Calculated properties

* tetragonal MnFePt6 [P4/mmm]: PBE density of states within about 0.2 eV of the Fermi level 0.847 states/eV per atom, spin polarisation near the Fermi level 1.00 %, largest spin moment on one atom 3.821 μB
* Ba2SnPbO6 [P4/mmm]: r2SCAN (remark: doubtful) density of states within about 0.2 eV of the Fermi level 0.026 states/eV per atom
* trigonal Ge2SbGaTe5 [P3m1], -2% (0001) biaxial strain: vdW-DF-C09 density of states within about 0.2 eV of the Fermi level 0.312 states/eV per atom, energy relative to the unstrained cell 5.560 meV/atom, mean in-plane stress, positive in tension -1.581 GPa
* rhombohedral Ti2CN [R-3m], +2% (0001) biaxial strain: PBEsol density of states within about 0.2 eV of the Fermi level 0.325 states/eV per atom, mean Fermi velocity 5.959 10⁵ m/s, energy relative to the unstrained cell 13.90 meV/atom, mean in-plane stress, positive in tension 11.52 GPa
* VTaC2 [P-6m2]: PBE density of states within about 0.2 eV of the Fermi level 0.572 states/eV per atom, mean Fermi velocity 4.436 10⁵ m/s, Drude plasma energy (mean over directions) 5.296 eV, Drude plasma energy (in the basal plane) 4.529 eV, Drude plasma energy (along c) 6.566 eV, resistivity times mean free path, ρλ (mean over directions) 8.677 10⁻¹⁶ Ω m²
* tetragonal IrRhNiAl3 [P4mm]: PBEsol density of states within about 0.2 eV of the Fermi level 0.423 states/eV per atom, Drude plasma energy (mean over directions) 4.793 eV, Drude plasma energy (in the basal plane) 4.899 eV, resistivity times mean free path, ρλ (mean over directions) 12.56 10⁻¹⁶ Ω m², resistivity times mean free path, ρλ (in the basal plane) 13.79 10⁻¹⁶ Ω m²
* orthorhombic HfTi3Si4 [Pmmm]: PW91 density of states within about 0.2 eV of the Fermi level 0.551 states/eV per atom
* WC-type niobium nitride, +2.4% (10-10) biaxial strain: WC density of states within about 0.2 eV of the Fermi level 0.091 states/eV per atom
* B2 MgAg: r2SCAN density of states within about 0.2 eV of the Fermi level 0.275 states/eV per atom, mean Fermi velocity 13.38 10⁵ m/s, shear modulus (Hill average) 31.75 GPa, Young's modulus (Hill average) 82.96 GPa, elastic constant C11 89.70 GPa, elastic constant C12 62.23 GPa; vs observed: C11 85.35 GPa (beta', single crystal, 200 K), C12 56.35 GPa (single crystal, 300 K, ultrasonic pulse-echo)
* cubic perovskite BaMoO3: PBEsol density of states within about 0.2 eV of the Fermi level 0.370 states/eV per atom
* tetragonal CoNiSi4 [P4/mmm], -3.6% (001) biaxial strain: RPBE density of states within about 0.2 eV of the Fermi level 0.171 states/eV per atom
* cubic AgAu2Pt [F-43m]: revPBE density of states within about 0.2 eV of the Fermi level 0.320 states/eV per atom, mean Fermi velocity 9.158 10⁵ m/s
* hexagonal Ti4CdSnC2 [P-6m2]: PBE density of states within about 0.2 eV of the Fermi level 0.391 states/eV per atom
* trigonal CSi3 [P-3m1]: SCAN density of states within about 0.2 eV of the Fermi level 0.146 states/eV per atom
* cubic Y3ScCu4 [Im-3m], -1% (111) biaxial strain: PBEsol density of states within about 0.2 eV of the Fermi level 0.630 states/eV per atom, energy relative to the unstrained cell 1.908 meV/atom, mean in-plane stress, positive in tension -1.551 GPa
* h-TiAl2, +1% [010] uniaxial strain: LDA density of states within about 0.2 eV of the Fermi level 0.436 states/eV per atom, energy relative to the unstrained cell 0.827 meV/atom, uniaxial stress, positive in tension 1.954 GPa
* tetragonal Nb2Se5 [I4/mmm]: GFN1-xTB (tight binding) (remark: doubtful: it relaxed to a cell whose proportions differ from the given one's by over 8%) density of states within about 0.2 eV of the Fermi level 0.933 states/eV per atom
* Ni [Im-3m]: PBE density of states within about 0.2 eV of the Fermi level 1.628 states/eV per atom, mean Fermi velocity 2.703 10⁵ m/s, spin polarisation near the Fermi level -69.13 %, largest spin moment on one atom 0.613 μB; vs observed: Ni (Fm-3m): ordered moment 0.62 μB (for Ni, neutron scattering)
* trigonal ZrPt2Se6 [P-3m1], (0001) in-plane biaxial strain of +2.4%, no out-of-plane cell relaxation: vdW-DF density of states within about 0.2 eV of the Fermi level 0.154 states/eV per atom
* LaIrGe [I41md]: r2SCAN density of states within about 0.2 eV of the Fermi level 0.441 states/eV per atom, shear modulus (Hill average) 27.69 GPa, Young's modulus (Hill average) 76.88 GPa, elastic constant C11 161.4 GPa, elastic constant C12 65.57 GPa, elastic constant C13 101.6 GPa
* CdHgO2 [P4/mmm], +1.5% uniaxial strain along [100]: r²SCAN+SOC density of states within about 0.2 eV of the Fermi level 0.140 states/eV per atom
* Au (gold), +0.8% [001] uniaxial strain: PBE density of states within about 0.2 eV of the Fermi level 0.293 states/eV per atom, mean Fermi velocity 13.28 10⁵ m/s, energy relative to the unstrained cell 0.126 meV/atom, uniaxial stress, positive in tension 0.270 GPa
* tetragonal Fe3Ga [I4/mmm]: PBEsol (remark: not the ground state) density of states within about 0.2 eV of the Fermi level 1.119 states/eV per atom, mean Fermi velocity 1.890 10⁵ m/s, spin polarisation near the Fermi level 33.08 %, largest spin moment on one atom 1.740 μB; vs observed: Fe3Ga (Fm-3m): ordered moment 1.5 μB (for Fe, 298 K, site A)
* cubic Ba2FeWO6 [Fm-3m]: PBEsol density of states within about 0.2 eV of the Fermi level 0.234 states/eV per atom, spin polarisation near the Fermi level -100 %, largest spin moment on one atom 3.652 μB; vs observed: Ba2FeWO6 (I4/m): ordered moment 3.49 μB (for Fe, 10 K, neutron powder diffraction)